DFT results

compound  symmetry  case  lab value  method  remark  result
orthorhombic Ti$_{2}$NbPd  Cmmm  -  -  MACE-MPA-0 (machine-learned potential)  -  V/N 16.7 A^3/atom
monoclinic HfSiO$_{4}$  P2$_{1}$/m  -  HfSiO4 (I41/amd): highest zone-centre phonon 1018 cm⁻¹ (Raman spectroscopy)  DFT (PBEsol)  without LO-TO splitting  ω$_{max}$(Γ) 1011 1/cm
ZrNbAl4  F-43m  -  -  optB86b-vdW  without LO-TO splitting  ω$_{max}$(Γ) 515 1/cm
ThSi2-type YSi$_{2}$  I4$_{1}$/amd  +0.5% biaxial strain in the (001) plane  unstrained YSi2 (alpha-ThSi2 type, I41/amd): a = 4.04, c = 13.42 Å; unstrained YSi2 (tetragonal, I41/amd): density 4.39 g/cm³ (theoretical density)  DFT (r2SCAN)  -  a-axis length 3.997 Å; c-axis lattice parameter 14.45 Å; theoretical density 4.175 g cm⁻³; ⟨d$_{NN}$⟩ 2.586 Å; min. Y–1NN distance 3.068 Å; maximum distance from Y to its first-shell neighbors 3.138 Å
monoclinic BiNbO$_{4}$  C2/c  +1% biaxial strain in the (001) plane  -  MACE-MPA-0 (machine-learned potential)  -  frequency of the lowest Γ-point optical mode (negative values denote imaginary frequencies) 62.79 1/cm
In3B2As5  I-4m2  -  -  PET-MAD-S 1.6 (machine-learned potential)  -  V/N 21.7 A^3/atom
zinc-blende HgSe  F-43m  -  band gap 0.0 eV (zero-gap material)  SCAN  -  theoretical electronic band gap 0.00 eV
SrAg2SiSSe3  P1  -  -  AM05  -  directionally averaged hole effective mass (harmonic mean) 0.338 m0
Ti3TaN  Pm-3m  -  -  DFT (PBEsol)  -  formation energy from the elements -0.81 eV atom⁻¹
rhombohedral PdAl$_{4}$Si  R$\bar{3}$m  -  -  HSE03  doubtful: the k-mesh, or the interpolation on it, may be too coarse  density of states within about 0.2 eV of the Fermi energy 0.261 states/eV per atom
insoluble anhydrite (CaSO$_{4}$)  -  -  thermal conductivity 4.76 W/(m K) (anhydrite, polycrystal, 298 K, mineral aggregate, average over orientations)  DFT (r2SCAN)  doubtful: two programs disagree under PBEsol  lattice thermal conductivity (κ$_{xx}$ + κ$_{yy}$ + κ$_{zz}$)/3 at 300 K 5.518 W/m-K; isotropic average of the lattice thermal conductivity tensor at 300 K in the absence of isotopic disorder 5.564 W/m-K
tetragonal PtPdPb$_{4}$  P4/mmm  -  -  DFT (PBEsol)  without LO-TO splitting  ω$_{max}$(Γ) 122 1/cm
InGa2NPAs  P1  -  -  hybrid DFT (HSE06)  -  formation energy from the elements -0.21 eV atom⁻¹
tetragonal AgZnAsSe$_{4}$  I$\bar{4}$  -  -  DFT (r2SCAN)  doubtful  ⟨ε$_{∞}$⟩ 9.318; zero-frequency electronic refractive index (directional average) 3.053
trigonal MgAgCl$_{3}$  P$\bar{3}$1m  -1.2% biaxial strain in the (11-20) plane  -  DFT (PBEsol)  without LO-TO splitting  ω$_{max}$(Γ) 303 1/cm
rhombohedral In$_{2}$Al$_{5}$P$_{3}$As$_{4}$  R3m  -  -  hybrid DFT (HSE06)  -  theoretical electronic band gap 1.98 eV
cubic YPt$_{2}$Sn  Fm$\bar{3}$m  -  -  hybrid DFT (HSE06)  -  theoretical electronic band gap 0.00 eV
orthorhombic Li$_{2}$In  Cmcm  -  -  DFT (LDA)  -  V/N 17.0 A^3/atom
monoclinic La$_{3}$BiSe$_{3}$  C2/m  -  -  GAM  -  formation energy from the elements -1.35 eV atom⁻¹
triclinic CsGaGeSeS$_{3}$  P1  -  -  DFT (r2SCAN)  without LO-TO splitting  ω$_{max}$(Γ) 382 1/cm
Ca3SSe2  P-3m1  at 2 GPa  -  DD-RSH-CAM  -  theoretical E$_{g}$^dir 4.468 eV
cubic Mg$_{2}$C  Fm$\bar{3}$m  +0.75% biaxial strain in the (110) plane  -  r2SCAN+D4  -  theoretical E$_{g}$^dir 1.890 eV
LaCoPoO6  P312  +4.5% biaxial strain in the (0001) plane  -  DFT (PBEsol)  -  frequency of the lowest Γ-point optical mode (negative values denote imaginary frequencies) 95.92 1/cm
tetragonal CaLu$_{2}$Ru  P4/mmm  -  -  DFT (PBEsol)  without LO-TO splitting  ω$_{max}$(Γ) 165 1/cm